PBE+D3(BJ) run on hafnium platinum sulfide (HfPtS4) (P2/m), ε_[001] = -0.8%, uniaxial finished: electron effective mass = 0.43 mₑ
PBEsol run on yttrium scandium indium nitride (YSc2In2N5) (R-3m), ε_[1-100] = +2%, uniaxial (remark: doubtful) finished: electron effective mass = 0.56 mₑ
r²SCAN run on magnesium beryllium oxide (MgBeO2) (P3m1), ε_[1-100] = +1%, uniaxial finished: computed minimum direct band gap = 5.250 eV
spline MEAM (force field) run on open-framework silicon (Si24) (Cmcm), (001) in-plane biaxial strain of -1.5% finished: volume = 20.7 Å3/atom [measured: unstrained Si (Fd-3m): volume = 20.02 Å³/atom (diffraction)]
PET-OMat-S (machine-learned potential) run on TiSiC2 (P3m1) finished: enthalpy of formation = -0.14 eV/atom
PBEsol run on ordered Mg0.5Cd0.5S (P3m1), ε_[11-20] = -1%, uniaxial (remark: without LO-TO splitting) finished: top zone-centre optical mode = 331 cm-1
PBEsol run on indium gallium aluminum nitride (InGa4AlN6) (P3m1), ε_[0001] = -2%, uniaxial finished: average transverse strain = 0.464 %
PBEsol run on lithium hafnium tungsten oxide (Li2HfWO6) (R3) finished: computed E_gap = 2.85 eV
PBE run on BAlN2 (P3m1) (remark: doubtful: it includes the strain energy of another functional's geometry) finished: relative total energy (C2 phase taken as zero) = 129.9 meV per atom
PBEsol run on ordered MgSe0.25Te0.75 (Cm), (001) in-plane biaxial strain of +1.5% finished: volume = 32.1 Å3/atom
vdW-DF run on titanium tin sulfide (TiSnS4) (P-3m1) finished: elastic constant C33 = 21.59 GPa, elastic constant C44 = 6.32 GPa
PBE+D3(BJ) run on AlB3N2P2 (P3m1), -1.2% biaxial strain in the (0001) plane (remark: doubtful) finished: strain energy per atom = 6.429 meV per atom
r2SCAN+rVV10 run on monoclinic indium monoselenide finished: volume = 26.8 Å3/atom
r²SCAN run on MoCSi (I4mm), +3% biaxial strain in the (001) plane finished: density of states within about 0.2 eV of the Fermi energy = 0.671 states/eV per atom, average vF = 4.181 10⁵ m/s
SevenNet-l3i5 (machine-learned potential) run on Ti-V compound TiV (Cmmm) finished: volume = 15.2 Å3/atom
PBEsol run on cadmium manganese oxide (CdMnO2) (R-3m) (remark: doubtful) finished: density of states within about 0.2 eV of the Fermi energy = 0.166 states/eV per atom, spin polarisation near the Fermi level = 84.65 %